First-principles data

hexagonal LaBr3 (space group P63/m)
functional: BLYP
calculated bandgap energy: 2.65 eV
experimental value: optical gap = 5.4 eV (10 K, synchrotron luminescence excitation spectra)

W2VCrN4 (space group Pmm2)
functional: GGA-PBE
longest N bond length in the first coordination shell: 2.158 angstrom